DFT results

crystal  symmetry  measured  method  result
RhRb2F6  P-3m1, #164  -  DFT-r2SCAN  calculated minimum direct energy gap 0.56 eV
BaTeSe3  P21/m, #11  -  DFT-HSE06  calculated minimum direct energy gap 1.43 eV; calculated band gap in the presence of spin-orbit coupling 1.42 eV; calculated min. direct gap (incl. SOC) 1.42 eV
LiAmC2O6  C2/c, #15  -  DFT-HSE06  calculated minimum direct energy gap 3.39 eV
CaNiO3  P63mc  -  DFT-HSE06  calculated minimum direct energy gap 3.20 eV; calculated band gap in the presence of spin-orbit coupling 2.95 eV
K4(O2)6Cl  Im-3  -  DFT-HSE06  calculated minimum direct energy gap 1.53 eV
alpha-B6O  -  -  DFT-HSE06  calculated minimum direct energy gap 2.80 eV; calculated band gap in the presence of spin-orbit coupling 2.80 eV
MnYF5  C2/c, #15  -  DFT-HSE06  calculated minimum direct energy gap 5.57 eV
GaAsS4  P21/c, #14  -  DFT-HSE06  calculated minimum direct energy gap 2.82 eV; calculated band gap in the presence of spin-orbit coupling 2.79 eV
Cd2BiK3O6  C2/m, #12  -  DFT-r2SCAN  calculated minimum direct energy gap 1.74 eV; calculated band gap in the presence of spin-orbit coupling 1.62 eV
SiO2  C2/m  SiO2 (P42/mnm): optical gap = 8.75 eV (single crystal, 290 K, optical absorption threshold); SiO2 (amorphous, fused silica): band gap = 9.0 eV (298 K)  DFT-HSE06  calculated minimum direct energy gap 7.65 eV; calculated band gap in the presence of spin-orbit coupling 7.65 eV
MgBr2·4H2O  P21/c  -  DFT-HSE06  calculated minimum direct energy gap 5.89 eV; calculated band gap in the presence of spin-orbit coupling 5.78 eV; calculated min. direct gap (incl. SOC) 5.78 eV
UCaTl2Se4  P2/m, #10  -  DFT-HSE06  calculated minimum direct energy gap 2.08 eV